Computed values

Calculations on Li2PtH6 [Fm-3m] with HSE06 hybrid DFT yield a mean atomic volume of 8.2 Å³/atom.
With r2SCAN meta-GGA, we obtain for TaPt2Al5 [I4/mmm] a mean atomic volume of 15.3 Å³/atom.
Calculations on Ti2Ni4ZnAl [No. 164] with BEEF-vdW yield a mean atomic volume of 13.5 Å³/atom.
Experimentally, Au5Sn (R32) has a volume of 17.88 Å³/atom (diffraction). With SevenNet-l3i5 (machine-learned potential), we obtain for Au5Sn [P2/m] (remark: doubtful: it relaxed to a cell whose proportions differ from the given one's by over 8%) a mean atomic volume of 19.3 Å³/atom.
With HSE06 hybrid DFT, we obtain for Ru2AgCu3 [No. 38] ([001] axis strained uniaxially by +3%) a mean atomic volume of 13.7 Å³/atom.
With PET-OMat-S (machine-learned potential), we obtain for Mg3Ni2PdGa3 [No. 174] ([11-20] axis strained uniaxially by +1%) a mean atomic volume of 15.6 Å³/atom.
Calculations on LiLuNiSi [No. 216] with SCAN yield a mean atomic volume of 14.0 Å³/atom.
With r2SCAN meta-GGA, we obtain for FeBi6O12 [No. 148] a mean atomic volume of 14.5 Å³/atom.
Calculations on Pd2CuSn4 [No. 12] with MACE-MPA-0 (machine-learned potential) yield a mean atomic volume of 21.4 Å³/atom.
With rVV10, we obtain for C5H4N2O3Se2 [No. 2] a mean atomic volume of 11.8 Å³/atom.
Calculations on AcCuTeO6 [No. 149] with r2SCAN meta-GGA yield a mean atomic volume of 13.9 Å³/atom.
Calculations on Mg4ZnS5 [No. 160] ([11-20] axis strained uniaxially by -0.75%) with DFT (PBEsol) yield a mean atomic volume of 21.8 Å³/atom.
With PET-OMAD-S (machine-learned potential), we obtain for Ta5Ge2C3 [No. 166] a mean atomic volume of 13.3 Å³/atom.
Calculations on Hf6Zn7 [No. 166] with HSE06 hybrid DFT yield a mean atomic volume of 17.8 Å³/atom.
Calculations on LaAg5Se4 [No. 12] with SG4 yield a mean atomic volume of 23.1 Å³/atom.
With PET-OMat-S (machine-learned potential), we obtain for PtAg3 [I4/mmm] a mean atomic volume of 17.1 Å³/atom.
With optPBE-vdW, we obtain for Ba2Zn7Cd [No. 115] a mean atomic volume of 23.9 Å³/atom.
Calculations on Y5ScSb6 [No. 12] (-0.75% (001) biaxial strain) with PET-OMat-S (machine-learned potential) yield a mean atomic volume of 29.0 Å³/atom.
With rev-vdW-DF2, we obtain for Te2PtS6 [No. 12] ([010] axis strained uniaxially by +1.5%) a mean atomic volume of 23.4 Å³/atom.
Measurements on unstrained GdVO4 (I41/amd) find a volume of 13.86 Å³/atom (293 K, diffraction). Calculations on GdVO4 [I41/amd] (-0.8% uniaxial strain along [001]) with DFT (PBEsol) yield a mean atomic volume of 13.5 Å³/atom.
With Stillinger-Weber (force field), we obtain for Cd3HgS2Te2 [No. 6] a mean atomic volume of 29.1 Å³/atom.
Calculations on TaAu [No. 123] with SevenNet-l3i5 (machine-learned potential) yield a mean atomic volume of 17.8 Å³/atom.
Calculations on Rb2LaInTe4 [P2/m] with r2SCAN meta-GGA yield a mean atomic volume of 39.1 Å³/atom.
With DFT (PBEsol), we obtain for Ni4Pd3 [No. 139] a mean atomic volume of 12.3 Å³/atom.
With PET-OMat-S (machine-learned potential), we obtain for PdIr2Si2 [P-3m1] a mean atomic volume of 14.7 Å³/atom.
With r2SCAN+rVV10, we obtain for FeTa2TeS5 [No. 8] a mean atomic volume of 20.6 Å³/atom.
Calculations on Ta8Ge [No. 139] with HSE06 hybrid DFT yield a mean atomic volume of 17.7 Å³/atom.
With MEAM (force field), we obtain for Ni5Cu [P-6m2] (+0.75% biaxial strain in the (0001) plane) a mean atomic volume of 11.2 Å³/atom.
Calculations on Au8AgSi2 [No. 12] with DFT (PBEsol) yield a mean atomic volume of 16.8 Å³/atom.
Calculations on SnSc2Te4 [No. 119] with rev-vdW-DF2 yield a mean atomic volume of 30.8 Å³/atom.
With r2SCAN+D3(BJ), we obtain for As2S2Se [No. 166] a mean atomic volume of 21.1 Å³/atom.
Calculations on C14H20AgF12N2O2 [No. 13] with r2SCAN+D3(BJ) yield a mean atomic volume of 9.6 Å³/atom.